TiPtS2Se2 in P-3m1
functional: LDA
remark: doubtful
electronic density of states near the Fermi level (within about 0.2 eV): 0.319 states/eV per atom

rock-salt YN in Fm-3m
functional: r²SCAN
computed bandgap: 0.60 eV
measured: band gap 1.5 eV

SrTi2Si2 in P-3m1
functional: r²SCAN
magnetic moment per atom: 0.40 μB per atom

Cd3SnTe4 in P4/mmm
functional: PET-OMAD-S (machine-learned potential)
Hill-averaged shear modulus G_H: 22.26 GPa
VRH Young's modulus: 58.00 GPa
elastic stiffness coefficient c11: 75.95 GPa
elastic stiffness coefficient c12: 45.26 GPa
elastic stiffness coefficient c13: 24.04 GPa
elastic stiffness coefficient c33: 102.3 GPa

Cs2Fe2O3 in I213
functional: r²SCAN
magnetic moment per atom: 0.00 μB per atom

α-PbO in P4/nmm
functional: LDA
V/N: 18.8 Å³ per atom
measured: volume 19.63 Å³/atom (78 K, diffraction)

ordered Sn0.1Si0.4Ge0.5 in R3m, -2% biaxial strain in the (0001) plane
functional: GFN1-xTB (tight binding)
electronic density of states near the Fermi level (within about 0.2 eV): 0.089 states/eV per atom
strain energy per atom: 8.765 meV per atom
mean biaxial stress (tension positive): -2.914 GPa

ZrSiO4 in Pnc2, on the lattice of ZrTiO4
functional: LDA
computed bandgap: 3.06 eV
measured: unstrained ZrSiO4 (amorphous): band gap 6.0 eV

Nb4TaN5 in R-3m
functional: AM05
computed bandgap: 0.00 eV

YCuV3O8 in P3m1
functional: PBE+U
unit cell dimension a: 5.914 Å
cell parameter along the c axis: 5.084 Å

AgNbO3 in Pm-3m
functional: mBJ
CBM effective mass: 0.50 m0

GeSn2N4 in Pm
functional: PBEsol
mean bond length between the Sn site and its 4 nearest neighbours: 2.036 Å

WSe3 in Pm-3m
functional: PBE
electronic density of states near the Fermi level (within about 0.2 eV): 0.687 states/eV per atom
mean Fermi velocity ⟨v_F⟩: 5.967 10⁵ m/s

HfTiGe2O8 in Cm
functional: PBEsol0
computed E_g (direct): 5.232 eV

MgO
functional: PBEsol
E − E(P42/mnm): -144.9 meV per atom

Ag2InSn in P3m1
functional: PBEsol
V/N: 20.9 Å³ per atom